Crystal; Space group; System; Theory; Remark; Result; observed
NiRu3; Pmm2; biaxially strained by -0.75% in the (001) plane; CHGNet 0.3.0 (machine-learned potential); -; "ΔE vs. the undeformed cell 1.101 meV atom⁻¹; mean in-plane stress σ∥ (positive = tensile) -1.727 GPa"; -
NiPdSn4; P4/mmm; +1.5% axial strain in the [001] direction; PBEsol; -; "DOS within ~0.2 eV of EF 0.410 states/eV per atom; ΔE vs. the undeformed cell 1.332 meV atom⁻¹; uniaxial stress (tension positive) 1.483 GPa"; -
MgO4Sr; C2; -; RS-DDH; -; calculated band gap 6.17 eV; -
NbAg3; P4/nmm; -1.5% uniaxial strain along [001]; PBEsol; -; "reflectance (589 nm) 67.58 %; index of refraction n for 589 nm light 2.129; k at 589 nm 4.059; index of refraction n for 193 nm light 0.967; k at 193 nm 1.794"; -
Ba4CrCuF12; C2/m; -; PBEsol; -; magnetic moment 0.17 μB per atom; -
As3B2Ga2Sb; P3m1; -; PBEsol; -; heat of formation 0.18 eV/atom; -
As5Ga6P; C2; +3% axial strain in the [100] direction; QSGW; -; calculated band gap 1.67 eV; -
PbPt2Pu2; P4/mbm; -; HSE06; -; calculated band gap 0.00 eV; -
AlSnTe3; P-31m; -; B3PW91; -; calculated Eg (direct) 1.673 eV; -
Cd4GeO8Si; P2/m; lattice fixed to that of Cd4SnSiO8; PBEsol; -; effective mass of electrons 0.14 m_e; -
Al2AuLiSe4; I-42m; -; BLYP; -; "shear modulus (VRH average) 19.18 GPa; E_Hill 50.04 GPa; C11 59.91 GPa; C12 38.82 GPa; C13 31.97 GPa"; -
B2Nb3; P4/mbm; biaxially strained by +1.2% in the (001) plane; PBEsol; -; "DOS within ~0.2 eV of EF 0.265 states/eV per atom; ΔE vs. the undeformed cell 5.463 meV atom⁻¹; mean in-plane stress σ∥ (positive = tensile) 6.456 GPa"; -
Fe3IrSc2; R-3m; magnetic configuration: parallel; PBEsol; -; magnetic moment 0.76 μB per atom; -
Au3La4Zn; Pmm2; -; HSEsol+SOC; -; calculated band gap 0.00 eV; -
CdS2Se3Zn4; R3m; biaxially strained by -1.2% in the (0001) plane; r2SCAN; -; effective mass of electrons 0.15 m_e; -
CAuClSe; Cmcm; -1.5% biaxial strain in the (010) plane; HSE06+D3; -; "unit cell dimension a 4.089 Å; length of lattice vector b 17.24 Å; cell length c 6.532 Å; D_calc 4.665 g/cm³; average nearest-neighbor distance 1.856 Å; shortest center-to-vertex distance in the Au coordination polyhedron 1.884 Å"; -
Mn6NO; R-3; -; PBEsol; "not the ground state; doubtful"; heat of formation -0.31 eV/atom; -
F3FeNa; Cmcm; +1% axial strain in the [010] direction; SevenNet-0 (machine-learned potential); doubtful: it relaxed to a cell whose proportions differ from the given one's by over 8%; V/N 12.5 A^3/atom; unstrained F3FeNa (Cmcm): volume 11.95 Å³/atom (300 K, diffraction)
C6H4S4; P-1; 3 GPa; r2SCAN+D3(BJ); -; directional harmonic mean hole mass ⟨1/mh*⟩⁻¹ 1.694 m_e; -
CoGa2; P4/mmm; -; SCAN; doubtful: it includes the strain energy of another functional's geometry; heat of formation -0.27 eV/atom; -
Sc6Ru4FeCo; P4/mmm; +2% uniaxial strain along [100]; HSE06; doubtful; V/N 16.7 A^3/atom; -
Ir2Mo5Ti; P-4m2; +1.5% axial strain in the [100] direction; r2SCAN; -; "DOS within ~0.2 eV of EF 0.942 states/eV per atom; ΔE vs. the undeformed cell 4.398 meV atom⁻¹; uniaxial stress (tension positive) 6.330 GPa"; -
PS2; C2/m; lattice fixed to that of AsS2; rev-vdW-DF2; -; effective mass of electrons 0.51 m_e; -
X2-O5SiY2; C2/c; -; OFR2; -; calculated band gap 4.89 eV; optical gap 6.69 eV (8 K)
Ge2Mo5Ru; P-4m2; -; r2SCAN+D3(BJ)-ATM; -; V/N 14.7 A^3/atom; -
NiPtAuZn; P4/mmm; spins ferromagnetic; r2SCAN; -; magnetic moment 0.16 μB per atom; -
Ga2BPAs2; Imm2; -; vdW-DF-cx; -; calculated band gap 0.33 eV; -
PdS2V; P-6m2; -; r2SCAN; -; calculated band gap 0.00 eV; -
AsGaIn5N5; P3m1; -; vdW-DF-cx; -; V/N 17.1 A^3/atom; -
O8PbSrZr3; Cm; -; DD-r2SCANH; -; calculated band gap 5.80 eV; -
Li2ZnGeSe4; I-42m; -; PBEsol; doubtful; effective mass of electrons 0.17 m_e; -
As4S3; R-3m; -; rev-vdW-DF2; -; V/N 21.2 A^3/atom; As4S3 (Pnma): volume 26.08 Å³/atom (diffraction)